Simulation summary

DFT-r2SCAN gives arsenic-site silicon in rhombohedral InAlAsBi (No. 160) (1 in 7) a substitution energy E$_{sub}$ of 1.6 eV.
DFT-r2SCAN gives BaC2N2S2 (C2/c) an a-axis length of 10.44 angstrom, a b-axis length of 6.832 angstrom and a unit cell dimension c of 8.523 angstrom. Measurements on it find a = 10.188, b = 6.872, c = 8.522 Å (diffraction, on the paper's own axes).
DFT-PBE gives a (010) slab of orthorhombic PtNiGe$_{2}$ (No. 26) (18.2 Å film) a work function of 4.7 eV.
PBE+D3(BJ) predicts that palladium-site gold in orthorhombic palladium disulfide (PdS$_{2}$) (No. 61) (25% Au) has an a-axis length of 5.609 angstrom, a b-axis length of 5.664 angstrom, a unit cell dimension c of 6.988 angstrom, a doped-site bond distance d$_{avg}$, averaged over the 4 nearest neighbours of 2.454 angstrom and a relative change in mean atomic volume of 1.831 %.
r2SCAN+D3(BJ) predicts that a neutral mercury-on-lithium antisite in hexagonal LiHg$_{3}$ (No. 194) (24-atom cell) (remark: doubtful) has an electronic DOS in a window of about ±0.4 eV centered on the Fermi energy of 0.251 states/eV per atom.
DFT-PBEsol gives hexagonal Ag$_{2}$Cr$_{3}$S$_{6}$Te (No. 189) an E$_{f}$ of -0.5 eV atom⁻¹.
DFT-r2SCAN predicts that neutral interstitial nitrogen in trigonal ordered Zr$_{0.5}$Ti$_{0.5}$N (No. 156) (36-atom cell, from the pure elements) has a ΔE$_{f}$ of 3.0 eV.
HSE06@PBE predicts that cubic tin difluoride (SnF$_{2}$) (No. 225) has a theoretical direct gap E$_{g}$,dir of 4.496 eV.
DFT-PBEsol predicts that the (110) surface of PaSO (F-43m) (4.2 Å film) has a theoretical band gap of 0.0 eV.
DFT-PBEsol gives tantalum-site niobium in hexagonal TaMoN$_{2}$ (No. 187) (1 in 9) a substitution energy E$_{sub}$ of -0.1 eV.
rev-vdW-DF2 gives a (100) slab of tetragonal hafnium(IV) oxide (HfO$_{2}$) (No. 137) (14.4 Å film) a CBM depth below vacuum of 2.4 eV. As measured, HfO2 (phase not stated) has an electron affinity of 2.7 eV.
LDA (VWN) predicts that a film, in (11$\bar{2}$0) orientation, of niobium diboride (NbB$_{2}$) (about 9 Å thick, with W for the outermost Nb) has an electronic DOS in a window of about ±0.2 eV centered on the Fermi energy of 0.404 states/eV per atom.
DFT (LDA) gives a (0001) slab of rhombohedral elemental antimony (No. 166) (11.0 Å film) (remark: doubtful: the k-mesh, or the interpolation on it, may be too coarse) an electronic DOS in a window of about ±0.2 eV centered on the Fermi energy of 0.077 states/eV per atom.
DFT-PBE predicts that a (001) slab of B20 cobalt monosilicide (6.6 Å film) has a work function of 4.6 eV. Experimentally, CoSi (P213) has a work function of 4.87 eV (polycrystal).
DFT-PBEsol predicts that Ru2Si (Pnma) has an electronic DOS in a window of about ±0.4 eV centered on the Fermi energy of 0.771 states/eV per atom.
PBE+D3(BJ) gives a neutral sulfur-site vacancy (site 2 of 3) in trigonal TiSnS$_{3}$Se (No. 156) (24-atom cell) (remark: doubtful: the moment doesn't fit the electron count, so bands are partly filled on this k-mesh) a total magnetization of the cell of 1.875 μB and a maximum site-projected spin moment of 0.412 μB.